Relaxed structures from a DFT study of Nb on Sb's site in Sb2S3 (Pnma)

They can include metastable forms and reference structures, such as a clean host or a free molecule. Learned potentials proposed many of the starting structures, and made any amorphous part.

A periodic cell (NbS36Sb23, charge +1, atomic moments summing to 0.7 μB), relaxed in r2SCAN+rVV10 with forces of up to 0.24 eV/Å left:
60
Lattice="0 0 -11.2231 0 -11.4668 0 -11.522 0 0" pbc="T T T"
Sb -3.916 -10.313 -11.213
Sb -9.488 -6.885 -10.473
Sb -2.027 -6.872 -10.468
Sb -5.758 -6.866 -10.364
S -5.79 -1.461 -10.199
S -9.617 -1.415 -10.215
S -1.967 -1.423 -10.212
S -5.757 -9.162 -9.442
S -9.8 -9.016 -9.207
S -1.709 -9.01 -9.194
Sb -7.718 -2.538 -8.925
Sb -3.852 -2.544 -8.923
Sb -0.024 -2.465 -8.947
S -11.511 -5.859 -8.684
S -7.661 -6.262 -8.617
S -3.855 -6.252 -8.623
Nb -11.512 -7.843 -7.631
S -7.702 -0.534 -7.395
S -3.857 -0.535 -7.399
S -0.017 -0.47 -7.388
Sb -7.693 -8.383 -7.203
Sb -3.786 -8.364 -7.195
S -5.773 -3.463 -6.664
S -1.921 -3.45 -6.669
S -9.615 -3.446 -6.662
S -9.747 -7.516 -6.005
S -1.764 -7.439 -6.009
S -5.747 -7.259 -5.864
Sb -9.626 -1.194 -5.658
Sb -1.938 -1.199 -5.666
Sb -5.781 -1.21 -5.649
Sb -7.69 -4.588 -4.928
Sb -3.837 -4.583 -4.921
Sb 0 -4.606 -4.89
S -7.665 -10.046 -4.507
S -3.877 -10.05 -4.519
S -0.01 -10.181 -4.399
S -7.683 -2.334 -3.917
S -3.864 -2.332 -3.916
S -0.011 -2.339 -3.909
Sb -5.771 -8.752 -3.519
Sb -1.891 -8.96 -3.284
Sb -9.66 -8.946 -3.278
S -9.6 -5.245 -3.159
S -5.764 -5.236 -3.164
S -1.924 -5.239 -3.16
S -9.554 -10.934 -1.702
S -5.75 -10.857 -1.683
S -1.969 -10.925 -1.695
Sb -5.75 -3.268 -1.597
Sb -9.595 -3.216 -1.641
Sb -1.914 -3.212 -1.641
S -11.516 -8.003 -0.969
S -7.729 -7.985 -0.867
S -3.785 -7.978 -0.849
S -11.514 -4.271 -0.384
S -7.692 -4.342 -0.331
S -3.802 -4.349 -0.331
Sb -11.517 -10.274 -0.008
Sb -7.597 -10.321 -0.012

A periodic cell (NbS36Sb23, charge -4), relaxed in r2SCAN+rVV10:
60
Lattice="0 0 -11.2231 0 -11.4668 0 -11.522 0 0" pbc="T T T"
Sb -4.005 -10.243 -11.153
Sb -0.163 -10.311 -11.147
S -9.44 -1.545 -10.385
Sb -5.55 -6.963 -10.334
S -5.789 -1.48 -10.252
S -1.9 -1.634 -10.238
Sb -9.585 -6.994 -10.074
Sb -1.823 -6.22 -9.996
S -5.741 -9.229 -9.407
Sb -0.512 -3.537 -9.393
S -1.636 -9.145 -9.325
S -9.838 -9.254 -9.142
Sb -7.702 -2.644 -9.094
Sb -3.862 -2.608 -9.036
S -7.708 -6.324 -8.513
S -3.813 -6.159 -8.549
S -0.041 -6.489 -8.243
S -3.857 -0.468 -7.641
S -7.725 -0.573 -7.504
S -11.505 -0.087 -7.46
Nb -0.26 -8.906 -7.134
Sb -3.039 -8.9 -6.898
Sb -7.773 -8.417 -6.935
S -5.666 -3.41 -6.679
S -9.68 -3.31 -6.705
S -1.914 -3.277 -6.725
Sb -1.915 -0.781 -6.01
S -9.838 -7.57 -5.936
S -6.045 -7.165 -5.673
Sb -9.719 -1.056 -5.714
Sb -5.947 -1.133 -5.724
S -1.67 -7.317 -5.635
Sb -3.746 -4.458 -5.057
Sb -11.373 -4.482 -4.97
Sb -7.67 -4.596 -4.941
S -7.572 -10.124 -4.582
S -0.078 -9.966 -4.581
S -3.887 -10.015 -4.434
S -7.656 -2.219 -4.05
S -11.509 -2.215 -3.959
S -3.799 -2.3 -3.825
Sb -5.848 -8.697 -3.543
Sb -1.934 -8.836 -3.154
S -1.852 -5.159 -3.223
S -9.529 -5.123 -3.218
S -5.787 -5.141 -3.234
Sb -9.681 -8.888 -3.133
S -9.487 -11.019 -1.876
Sb -1.979 -3.063 -1.938
S -5.791 -10.891 -1.67
S -2.005 -10.949 -1.711
Sb -5.754 -3.149 -1.702
Sb -9.427 -2.989 -1.394
S -11.461 -8.171 -1.171
S -7.82 -7.993 -0.811
S -3.816 -7.961 -0.827
S -11.374 -4.319 -0.535
S -3.838 -4.215 -0.509
S -7.609 -4.38 -0.355
Sb -7.708 -10.34 -0.082

A periodic cell (NbS36Sb23, charge -3, atomic moments summing to 0.7 μB), relaxed in r2SCAN+rVV10:
60
Lattice="0 0 -11.2231 0 -11.4668 0 -11.522 0 0" pbc="T T T"
Sb -3.978 -10.254 -11.158
Sb -0.118 -10.249 -11.17
S -9.447 -1.529 -10.409
Sb -5.544 -6.935 -10.345
S -5.793 -1.482 -10.268
S -1.902 -1.623 -10.248
Sb -9.572 -6.98 -10.083
Sb -1.831 -6.264 -9.971
S -5.745 -9.236 -9.463
Sb -0.515 -3.522 -9.4
S -9.798 -9.253 -9.155
S -1.682 -9.087 -9.223
Sb -7.716 -2.626 -9.112
Sb -3.859 -2.619 -9.062
S -3.858 -6.15 -8.554
S -7.671 -6.355 -8.518
S -11.488 -6.469 -8.27
S -3.854 -0.516 -7.613
S -7.709 -0.569 -7.503
S -0.001 -0.078 -7.452
Nb -0.204 -8.895 -7.12
Sb -7.721 -8.428 -6.923
Sb -3.128 -9.008 -6.837
S -5.675 -3.417 -6.682
S -9.686 -3.3 -6.712
S -1.906 -3.282 -6.727
Sb -1.888 -0.867 -5.964
S -9.797 -7.592 -5.936
S -1.725 -7.295 -5.825
Sb -9.687 -1.057 -5.712
Sb -5.909 -1.146 -5.747
S -6.028 -7.182 -5.639
Sb -11.389 -4.47 -4.979
Sb -3.782 -4.465 -5.028
Sb -7.688 -4.583 -4.939
S -0.089 -9.948 -4.586
S -7.63 -10.109 -4.453
S -3.886 -10.022 -4.446
S -7.663 -2.216 -4.052
S -11.512 -2.206 -3.972
S -3.803 -2.294 -3.837
Sb -5.849 -8.69 -3.488
S -1.859 -5.17 -3.229
S -9.543 -5.13 -3.222
S -5.788 -5.132 -3.236
Sb -9.669 -8.861 -3.122
Sb -1.902 -8.846 -3.142
Sb -1.984 -3.091 -1.921
S -9.624 -10.985 -1.793
S -5.759 -10.886 -1.677
S -1.954 -10.937 -1.745
Sb -5.762 -3.137 -1.699
Sb -9.435 -2.999 -1.412
S -11.51 -8.097 -1.139
S -7.811 -8.028 -0.895
S -3.788 -7.985 -0.838
S -11.396 -4.321 -0.536
S -3.842 -4.219 -0.509
S -7.61 -4.38 -0.368
Sb -7.687 -10.334 -0.072

A periodic cell (NbS36Sb23, charge +2), relaxed in r2SCAN+rVV10 with forces of up to 0.15 eV/Å left:
60
Lattice="0 0 -11.2231 0 -11.4668 0 -11.522 0 0" pbc="T T T"
Sb -7.598 -10.306 -11.21
S -1.258 -0.838 -10.589
Sb -9.7 -7.007 -10.512
Sb -5.809 -6.93 -10.523
Sb -1.941 -6.897 -10.483
S -9.538 -1.389 -10.202
S -5.858 -1.508 -10.119
S -9.835 -9.385 -9.66
S -1.806 -9.227 -9.628
S -5.81 -9.229 -9.54
Sb -11.506 -2.294 -8.996
Sb -7.748 -2.602 -8.891
S -7.808 -6.367 -8.782
S -3.869 -6.327 -8.764
S -0.006 -6.267 -8.735
Sb -4.029 -2.505 -8.657
S -7.76 -0.54 -7.389
S -3.763 -0.417 -7.408
S -0.035 -0.435 -7.314
Sb -7.727 -8.305 -7.161
Sb -3.85 -8.299 -7.15
Sb -0.022 -8.256 -7.139
S -5.64 -3.338 -6.867
S -9.696 -3.417 -6.646
S -1.941 -3.443 -6.541
S -5.8 -7.199 -5.979
S -1.949 -7.118 -5.959
S -9.617 -7.18 -5.875
Sb -5.857 -1.132 -5.652
Sb -1.965 -1.157 -5.552
Sb -9.657 -1.147 -5.644
Sb -11.511 -4.487 -5.01
Sb -3.776 -4.594 -4.764
Sb -7.692 -4.653 -4.682
S -3.877 -9.984 -4.561
S -0.088 -9.972 -4.591
S -7.751 -10.049 -4.5
S -7.601 -2.282 -4.003
S -3.912 -2.295 -3.867
S -0.014 -2.298 -3.864
Sb -9.705 -8.974 -3.26
Sb -5.827 -8.933 -3.265
Sb -1.992 -8.832 -3.318
S -9.554 -5.187 -3.095
S -1.946 -5.209 -3.11
S -5.791 -5.243 -3.015
S -5.751 -10.966 -1.753
S -1.87 -10.808 -1.769
Sb -1.924 -3.157 -1.67
S -9.852 -10.949 -1.635
Sb -9.595 -3.174 -1.511
Sb -5.774 -3.206 -1.48
S -0.089 -8.107 -1.051
S -7.723 -8.077 -1.037
S -3.876 -8.013 -1.009
S -0.005 -4.254 -0.36
S -3.807 -4.223 -0.306
S -7.726 -4.338 -0.239
Sb -3.785 -10.294 -0.047
Nb -0.013 -10.286 -0.03

A periodic cell (NbS36Sb23, charge +1, atomic moments summing to 0.7 μB), relaxed in r2SCAN+rVV10 with forces of up to 0.14 eV/Å left:
60
Lattice="0 0 -11.2231 0 -11.4668 0 -11.522 0 0" pbc="T T T"
Sb -7.78 -10.33 -11.204
Sb -9.806 -7.003 -10.558
Sb -5.917 -6.959 -10.479
Sb -2.026 -6.932 -10.515
S -1.409 -0.977 -10.515
S -9.526 -1.402 -10.198
S -5.812 -1.486 -10.109
S -9.907 -9.364 -9.666
S -1.901 -9.255 -9.625
S -5.889 -9.243 -9.509
Sb -11.519 -2.323 -8.987
Sb -7.711 -2.581 -8.882
S -7.884 -6.385 -8.776
S -3.947 -6.333 -8.754
S -0.099 -6.285 -8.759
Sb -3.969 -2.473 -8.685
S -7.685 -0.525 -7.386
S -3.744 -0.403 -7.387
S -11.482 -0.448 -7.326
Sb -7.809 -8.335 -7.162
Sb -3.94 -8.312 -7.172
Sb -0.101 -8.275 -7.168
S -5.578 -3.323 -6.852
S -9.601 -3.419 -6.622
S -1.886 -3.411 -6.571
S -5.879 -7.227 -5.969
S -2.019 -7.154 -5.957
S -9.692 -7.19 -5.896
Sb -9.526 -1.148 -5.626
Sb -5.716 -1.106 -5.649
Sb -1.832 -1.146 -5.545
Sb -11.475 -4.498 -4.945
Sb -7.668 -4.585 -4.767
Sb -3.736 -4.553 -4.818
S -0.156 -9.995 -4.566
S -7.846 -10.069 -4.489
S -3.955 -10.017 -4.544
S -7.562 -2.264 -3.972
S -11.476 -2.269 -3.871
S -3.85 -2.266 -3.881
Sb -2.054 -8.857 -3.273
Sb -9.784 -8.968 -3.23
Sb -5.899 -8.966 -3.25
S -9.522 -5.17 -3.128
S -5.733 -5.209 -3.074
S -1.89 -5.17 -3.13
S -5.86 -11.001 -1.757
S -1.97 -10.871 -1.752
S -9.876 -10.983 -1.643
Sb -1.857 -3.114 -1.621
Sb -9.535 -3.163 -1.517
Sb -5.704 -3.195 -1.538
S -7.806 -8.09 -1.023
S -3.97 -8.063 -1.019
S -0.18 -8.087 -1.049
S -11.467 -4.278 -0.374
S -7.65 -4.316 -0.277
S -3.747 -4.201 -0.306
Nb -0.138 -10.332 -0.053
Sb -3.921 -10.331 -0.037

A periodic cell (NbS36Sb23, charge +1, atomic moments summing to 0.7 μB), relaxed in r2SCAN+rVV10 with forces of up to 0.15 eV/Å left:
60
Lattice="0 0 -11.2231 0 -11.4668 0 -11.522 0 0" pbc="T T T"
Nb -0.039 -10.458 -11.215
Sb -9.723 -7.033 -10.578
Sb -5.822 -6.969 -10.491
Sb -1.923 -6.995 -10.548
S -1.498 -1.048 -10.476
S -9.649 -1.308 -10.258
S -5.827 -1.454 -10.14
S -9.819 -9.373 -9.651
S -1.828 -9.316 -9.619
S -5.818 -9.257 -9.535
Sb -0.016 -2.364 -8.989
Sb -7.75 -2.474 -8.894
S -7.807 -6.389 -8.799
S -3.869 -6.366 -8.782
S -0.033 -6.313 -8.78
Sb -3.984 -2.45 -8.715
S -7.732 -0.46 -7.396
S -3.775 -0.389 -7.402
S 0 -0.469 -7.34
Sb -7.742 -8.329 -7.173
Sb -3.873 -8.322 -7.17
Sb -0.036 -8.28 -7.17
S -5.662 -3.297 -6.917
S -9.61 -3.406 -6.635
S -1.922 -3.404 -6.607
S -5.809 -7.233 -5.97
S -1.961 -7.163 -5.961
S -9.627 -7.192 -5.917
Sb -5.759 -1.096 -5.667
Sb -9.589 -1.138 -5.624
Sb -1.888 -1.14 -5.57
Sb -11.516 -4.502 -4.98
Sb -7.708 -4.586 -4.798
Sb -3.777 -4.559 -4.831
S -0.083 -10.022 -4.574
S -7.776 -10.075 -4.504
S -3.88 -10.044 -4.536
S -7.588 -2.267 -3.988
S -11.511 -2.274 -3.904
S -3.895 -2.266 -3.922
Sb -5.83 -8.981 -3.269
Sb -9.713 -8.988 -3.215
Sb -1.968 -8.909 -3.249
S -9.555 -5.182 -3.161
S -1.923 -5.173 -3.163
S -5.756 -5.213 -3.097
S -5.798 -11.015 -1.773
S -9.795 -11.011 -1.671
S -1.877 -10.928 -1.729
Sb -9.565 -3.17 -1.563
Sb -5.735 -3.201 -1.562
Sb -1.894 -3.13 -1.616
S -0.088 -8.201 -1.023
S -7.742 -8.113 -1.044
S -3.897 -8.094 -1.029
S -11.493 -4.299 -0.409
S -7.683 -4.293 -0.299
S -3.78 -4.224 -0.322
Sb -7.699 -10.356 -0.015
Sb -3.859 -10.352 -0.028

A periodic cell (NbS36Sb23, atomic moments summing to 1.2 μB), relaxed in r2SCAN+rVV10 with forces of up to 0.16 eV/Å left:
60
Lattice="0 0 -11.2231 0 -11.4668 0 -11.522 0 0" pbc="T T T"
Sb -3.46 -10.301 -11.206
Nb -11.121 -10.194 -11.214
Sb -1.558 -6.925 -10.587
S -10.374 -1.009 -10.561
Sb -9.331 -6.882 -10.533
Sb -5.437 -6.935 -10.473
S -2.238 -1.478 -10.129
S -5.921 -1.435 -10.127
S -1.464 -9.312 -9.667
S -9.454 -9.223 -9.623
S -5.53 -9.215 -9.488
Sb -0.2 -2.401 -9.009
Sb -4.076 -2.615 -8.857
Sb -7.878 -2.396 -8.888
S -11.28 -6.266 -8.762
S -3.54 -6.373 -8.744
S -7.475 -6.277 -8.749
S -4.018 -0.565 -7.341
S -7.867 -0.45 -7.334
S -0.172 -0.493 -7.33
Sb -11.3 -8.258 -7.175
Sb -7.465 -8.278 -7.216
Sb -3.595 -8.339 -7.167
S -2.072 -3.463 -6.598
S -9.743 -3.447 -6.554
S -5.973 -3.432 -6.6
S -5.509 -7.238 -5.964
S -9.385 -7.159 -5.949
S -1.694 -7.182 -5.919
Sb -9.831 -1.17 -5.584
Sb -5.969 -1.176 -5.585
Sb -2.135 -1.191 -5.624
Sb -7.897 -4.53 -4.852
Sb -4.027 -4.55 -4.817
Sb -0.191 -4.535 -4.847
S -3.582 -10.055 -4.487
S -11.296 -9.986 -4.543
S -7.477 -9.992 -4.529
S -7.824 -2.285 -3.802
S -4.019 -2.28 -3.841
S -0.162 -2.275 -3.832
Sb -9.381 -8.858 -3.256
Sb -5.533 -8.944 -3.262
Sb -1.66 -8.951 -3.213
S -9.757 -5.189 -3.091
S -5.897 -5.223 -3.061
S -2.076 -5.185 -3.079
S -5.499 -10.969 -1.76
S -9.447 -10.865 -1.742
S -1.499 -10.939 -1.604
Sb -5.904 -3.206 -1.572
Sb -9.747 -3.137 -1.632
Sb -2.064 -3.165 -1.546
S -11.26 -7.955 -1.072
S -7.417 -8.028 -1.035
S -3.592 -8.037 -1.009
S -3.955 -4.293 -0.274
S -7.856 -4.213 -0.279
S -0.12 -4.239 -0.288
Sb -7.356 -10.303 -0.051

A periodic cell (NbS36Sb23, atomic moments summing to 1.4 μB), relaxed in r2SCAN+rVV10 with forces of up to 0.12 eV/Å left:
60
Lattice="0 0 -11.2231 0 -11.4668 0 -11.522 0 0" pbc="T T T"
Sb -7.891 -10.349 -11.176
Sb -9.806 -6.978 -10.595
Sb -2.01 -6.907 -10.553
Sb -5.92 -6.973 -10.451
S -1.358 -1.05 -10.433
S -9.425 -1.465 -10.126
S -5.729 -1.508 -10.038
S -9.9 -9.337 -9.656
S -1.907 -9.213 -9.597
S -5.881 -9.23 -9.457
Sb -11.438 -2.403 -8.959
S -7.869 -6.371 -8.759
S -3.925 -6.306 -8.759
S -0.087 -6.273 -8.775
Sb -7.618 -2.652 -8.841
Sb -3.87 -2.495 -8.641
S -7.608 -0.581 -7.336
S -11.398 -0.508 -7.286
S -3.654 -0.425 -7.337
Sb -7.789 -8.323 -7.184
Sb -3.931 -8.289 -7.196
Sb -0.085 -8.251 -7.177
S -5.484 -3.36 -6.773
S -9.505 -3.48 -6.522
S -1.802 -3.449 -6.495
S -5.857 -7.231 -5.957
S -2 -7.141 -5.956
S -9.675 -7.179 -5.908
Sb -9.444 -1.182 -5.58
Sb -5.628 -1.135 -5.605
Sb -1.732 -1.164 -5.508
Sb -11.398 -4.536 -4.859
Sb -7.598 -4.609 -4.711
Sb -3.656 -4.573 -4.749
S -7.829 -10.095 -4.476
S -3.934 -10.019 -4.546
S -0.139 -9.995 -4.542
S -7.478 -2.287 -3.907
S -11.398 -2.292 -3.804
S -3.771 -2.283 -3.816
Sb -2.04 -8.876 -3.258
Sb -9.753 -8.979 -3.191
Sb -5.884 -9 -3.248
S -9.44 -5.189 -3.05
S -5.65 -5.225 -2.996
S -1.821 -5.173 -3.047
S -5.857 -11.011 -1.739
S -1.99 -10.901 -1.748
S -9.887 -10.963 -1.599
Sb -1.783 -3.085 -1.553
Sb -9.449 -3.152 -1.46
Sb -5.615 -3.192 -1.502
S -0.142 -8.015 -1.057
S -7.796 -8.107 -1.005
S -3.972 -8.064 -1.003
S -11.387 -4.273 -0.325
S -7.564 -4.313 -0.228
S -3.662 -4.191 -0.241
Sb -3.938 -10.336 -0.039
Nb -0.246 -10.285 -0.005

A periodic cell (NbS36Sb23), relaxed in r2SCAN+rVV10:
60
Lattice="0 0 -11.2231 0 -11.4668 0 -11.522 0 0" pbc="T T T"
Sb -7.689 -10.375 -11.204
S -1.158 -0.833 -10.744
Sb -9.742 -6.967 -10.559
Sb -5.89 -6.961 -10.503
Sb -1.997 -6.888 -10.473
S -5.657 -1.455 -10.078
S -9.433 -1.426 -10.105
S -9.84 -9.36 -9.672
S -1.831 -9.24 -9.642
S -5.814 -9.244 -9.515
Sb -0.134 -2.323 -8.981
Sb -7.573 -2.565 -8.901
S -7.835 -6.39 -8.77
Sb -3.644 -2.582 -8.814
S -3.873 -6.352 -8.739
S -0.039 -6.288 -8.739
S -7.63 -0.582 -7.276
S -3.773 -0.574 -7.293
S -0.02 -0.48 -7.278
Sb -7.748 -8.346 -7.154
Sb -3.874 -8.342 -7.167
Sb -0.035 -8.282 -7.147
S -9.582 -3.481 -6.533
S -5.722 -3.495 -6.465
S -1.892 -3.46 -6.48
S -5.817 -7.217 -5.99
S -1.955 -7.152 -5.974
S -9.634 -7.185 -5.891
Sb -9.552 -1.221 -5.564
Sb -5.731 -1.212 -5.542
Sb -1.909 -1.176 -5.537
Sb -11.406 -4.561 -4.781
Sb -7.59 -4.558 -4.783
Sb -3.771 -4.567 -4.779
S -0.098 -9.953 -4.551
S -7.79 -10.032 -4.5
S -3.905 -9.976 -4.533
S -11.472 -2.321 -3.75
S -7.671 -2.297 -3.783
S -3.808 -2.328 -3.739
Sb -5.856 -8.932 -3.25
Sb -2.015 -8.777 -3.3
Sb -9.72 -8.935 -3.237
S -9.554 -5.21 -3.003
S -5.714 -5.224 -3.007
S -1.868 -5.247 -3.029
S -5.801 -10.981 -1.768
S -1.877 -10.78 -1.79
S -9.804 -10.949 -1.633
Sb -1.838 -3.204 -1.614
Sb -9.543 -3.187 -1.483
Sb -5.686 -3.206 -1.469
S -0.107 -8.051 -1.082
S -7.737 -8.086 -0.993
S -3.913 -8.033 -1.02
S -11.476 -4.26 -0.225
S -7.625 -4.328 -0.215
S -3.741 -4.238 -0.206
Sb -3.822 -10.318 -0.066
Nb -0.031 -10.236 -0.02

A periodic cell (NbS36Sb23, charge -4, atomic moments summing to 1.3 μB), relaxed in r2SCAN+rVV10 with forces of up to 0.11 eV/Å left:
60
Lattice="0 0 -11.2231 0 -11.4668 0 -11.522 0 0" pbc="T T T"
S -1.035 -0.936 -10.783
Sb -9.626 -6.945 -10.675
Sb -1.799 -6.544 -10.708
Sb -5.727 -6.922 -10.517
S -5.731 -1.469 -10.113
S -9.326 -1.373 -10.066
S -9.807 -9.284 -9.726
S -1.844 -9.126 -9.729
S -5.776 -9.193 -9.535
Sb -0.462 -2.497 -8.969
S -7.773 -6.373 -8.793
S -3.86 -6.31 -8.765
S -0.004 -6.271 -8.81
Sb -7.569 -2.591 -8.807
Sb -3.412 -2.854 -8.55
Sb -0.09 -8.331 -7.359
S -3.775 -0.658 -7.372
Sb -7.738 -8.361 -7.281
Sb -3.862 -8.34 -7.304
S -7.669 -0.585 -7.322
S -0.184 -0.567 -7.301
S -9.691 -3.559 -6.596
S -5.743 -3.552 -6.497
S -2.043 -3.533 -6.392
S -1.948 -7.194 -6.066
S -9.656 -7.281 -6.031
S -5.803 -7.29 -6.04
Sb -9.705 -1.322 -5.621
Sb -5.815 -1.301 -5.536
Sb -1.999 -1.222 -5.477
Sb -11.354 -4.675 -4.672
Sb -7.689 -4.729 -4.692
S -7.772 -10.061 -4.58
S -3.895 -10.002 -4.622
S -0.098 -9.998 -4.58
Sb -3.989 -4.65 -4.637
S -7.729 -2.329 -3.969
S -0.001 -2.34 -3.849
S -3.948 -2.347 -3.743
Sb -2.01 -8.819 -3.376
Sb -9.684 -8.926 -3.332
Sb -5.834 -8.949 -3.324
S -1.94 -5.276 -3.003
S -9.563 -5.233 -3.023
S -5.901 -5.22 -2.969
S -1.94 -10.802 -1.859
S -5.789 -10.966 -1.825
S -9.772 -10.892 -1.692
Sb -1.942 -3.29 -1.445
S -0.029 -7.903 -1.153
S -7.706 -8.067 -1.082
S -3.933 -8.017 -1.104
Sb -6.12 -2.719 -1.088
Sb -9.058 -2.488 -1.075
Sb -7.742 -10.375 -0.064
Sb -3.724 -10.263 -0.076
Nb -0.156 -10.201 -0.078
S -7.706 -4.366 -0.081
S -0.197 -4.366 -0.09
S -3.697 -4.315 -0.071

A periodic cell (NbS36Sb23, charge -1, atomic moments summing to 0.7 μB), relaxed in r2SCAN+rVV10 with forces of up to 0.15 eV/Å left:
60
Lattice="0 0 -11.2231 0 -11.4668 0 -11.522 0 0" pbc="T T T"
S -10.584 -0.876 -10.833
Sb -1.762 -6.904 -10.653
Sb -9.511 -6.872 -10.574
Sb -5.613 -6.959 -10.547
S -2.361 -1.415 -10.238
S -6.093 -1.478 -10.096
S -1.628 -9.302 -9.765
S -9.664 -9.217 -9.723
S -5.702 -9.227 -9.538
Sb -4.103 -2.594 -9.026
Sb -11.106 -2.414 -8.998
S -3.688 -6.391 -8.797
S -11.448 -6.267 -8.807
S -7.649 -6.333 -8.799
Sb -7.976 -2.734 -8.702
S -7.815 -0.645 -7.306
S -3.941 -0.616 -7.323
S -11.439 -0.549 -7.293
Sb -11.443 -8.257 -7.233
Sb -7.614 -8.322 -7.246
Sb -3.749 -8.346 -7.22
S -1.952 -3.545 -6.507
S -9.61 -3.506 -6.366
S -5.809 -3.547 -6.42
S -5.665 -7.221 -6.039
S -1.843 -7.176 -5.958
S -9.524 -7.144 -6.02
Sb -1.983 -1.268 -5.634
Sb -5.787 -1.249 -5.576
Sb -9.647 -1.184 -5.5
Sb -7.722 -4.592 -4.725
Sb -3.868 -4.575 -4.705
Sb -0.144 -4.586 -4.699
S -7.627 -9.97 -4.606
S -11.449 -9.932 -4.598
S -3.739 -10.028 -4.549
S -3.878 -2.27 -3.781
S -7.683 -2.357 -3.669
S -0.077 -2.304 -3.746
Sb -9.522 -8.776 -3.375
Sb -5.683 -8.945 -3.298
Sb -1.833 -8.854 -3.325
S -9.664 -5.233 -2.989
S -5.763 -5.233 -2.941
S -1.976 -5.159 -2.934
S -9.587 -10.771 -1.857
S -5.689 -10.98 -1.814
S -1.705 -10.877 -1.717
Sb -9.665 -3.153 -1.621
Sb -5.845 -3.178 -1.478
Sb -1.984 -3.043 -1.315
S -11.427 -7.892 -1.176
S -7.567 -8.024 -1.064
S -3.765 -8.025 -1.066
Nb -11.355 -10.149 -0.166
S -3.879 -4.314 -0.194
S -11.519 -4.215 -0.191
S -7.778 -4.244 -0.23
Sb -7.58 -10.32 -0.104
Sb -3.644 -10.347 -0.027

A periodic cell (NbS72Sb47, atomic moments summing to 1.4 μB), relaxed in r2SCAN+rVV10:
120
Lattice="0 11.4668 -11.2231 0 -11.4668 -11.2231 -11.522 0 -11.2231" pbc="T T T"
S -11.357 -0.501 -29.747
Sb -9.483 -1.193 -27.998
Sb -11.39 -4.565 -27.306
S -7.703 1.426 -26.982
S -11.52 1.452 -26.989
S -11.478 -2.307 -26.282
S -7.596 -2.344 -26.216
Sb -9.609 2.531 -25.705
S -9.561 -5.23 -25.502
S -9.619 0.521 -24.181
S -5.784 0.51 -24.196
Sb -9.548 -3.194 -23.998
Sb -5.668 -3.188 -23.96
S -7.689 3.43 -23.422
S -11.367 7.193 -22.767
S -7.647 -4.291 -22.722
S -7.59 7.147 -22.705
Sb -3.836 1.151 -22.479
Sb -7.691 1.18 -22.429
Sb -9.731 -6.97 -21.847
S -1.21 -1.025 -21.707
Sb -5.752 4.547 -21.644
Sb -9.617 4.566 -21.645
S -9.635 -1.437 -21.393
S -9.324 10.005 -21.353
S -5.772 -1.471 -21.336
S -9.819 -9.317 -20.896
S -1.819 2.255 -20.842
S -9.606 2.304 -20.65
S -5.758 2.281 -20.669
Sb -11.352 9.076 -20.208
Sb -11.507 -2.552 -20.109
Sb -7.719 -2.553 -20.129
Sb -7.511 8.844 -20.078
S -7.771 -6.346 -19.974
S -3.903 -6.237 -19.938
Sb -3.923 -2.458 -19.913
S -7.682 5.214 -19.892
S -3.812 5.18 -19.949
S -7.682 -0.488 -18.64
S -3.673 -0.373 -18.632
S -7.575 10.864 -18.526
Sb -7.712 -8.307 -18.396
Sb -7.689 3.192 -18.4
Sb -3.828 3.206 -18.382
Sb -0.007 3.2 -18.404
S -5.569 -3.301 -18.114
S -9.574 -3.418 -17.859
S -1.835 -3.429 -17.807
S -9.501 7.983 -17.733
S -5.662 7.972 -17.715
S -5.82 -7.21 -17.16
S -1.961 -7.154 -17.169
S -9.611 -7.166 -17.147
S -9.609 4.274 -17.114
S -5.736 4.271 -17.126
S -1.891 4.317 -17.142
Sb -9.534 -1.146 -16.889
Sb -5.697 -1.095 -16.895
Sb -1.793 -1.16 -16.813
Sb -5.669 10.251 -16.77
Sb -11.494 -4.525 -16.111
Sb -3.669 -4.541 -16.085
Sb -7.645 -4.605 -15.984
Sb -7.595 6.866 -16.004
Sb -3.782 6.853 -15.948
S -3.867 -10.016 -15.783
S -3.835 1.454 -15.769
S -7.719 1.396 -15.713
S -7.523 -2.248 -15.241
S -11.417 -2.288 -15.07
S -3.828 -2.256 -15.149
S -3.752 9.134 -14.98
Sb -5.784 -8.939 -14.502
Sb -1.965 -8.885 -14.537
Sb -9.665 2.492 -14.473
Sb -5.784 2.498 -14.468
Sb -1.926 2.535 -14.482
S -9.453 -5.176 -14.313
S -5.712 -5.218 -14.321
S -1.915 -5.192 -14.328
S -1.791 6.254 -14.271
S -5.676 6.216 -14.209
S -1.932 -10.876 -12.987
S -5.763 0.485 -12.972
S -1.914 0.515 -12.974
Sb -5.7 -3.222 -12.783
Sb -1.895 -3.172 -12.781
S -9.803 0.53 -12.85
Sb -1.801 8.339 -12.825
Sb -9.48 -3.157 -12.711
S -0.06 -7.983 -12.269
S -3.881 -8.036 -12.215
S -7.731 3.39 -12.248
S -3.853 3.431 -12.226
S -0.009 3.454 -12.198
S -3.805 -4.305 -11.525
S -0.003 -4.277 -11.535
S -3.682 7.277 -11.487
Nb -0.161 -10.295 -11.267
Sb -7.848 1.147 -11.197
Sb -3.917 1.171 -11.244
Sb -0.035 1.186 -11.224
Sb -1.905 -6.907 -10.561
Sb -1.975 4.57 -10.459
Sb -5.862 4.55 -10.43
S -1.908 -1.439 -10.159
S -5.671 -1.459 -10.126
S -5.803 2.274 -9.477
S -1.939 2.324 -9.445
Sb -3.77 -2.556 -8.881
S -0.005 -6.292 -8.772
S -0.01 5.248 -8.703
S -0.002 -0.52 -7.369
S -3.785 -0.566 -7.316
Sb -3.868 3.193 -7.21
Sb -0.016 3.222 -7.207
S -1.864 -3.461 -6.527
Sb -1.832 -1.172 -5.566
S -0.058 1.443 -4.553
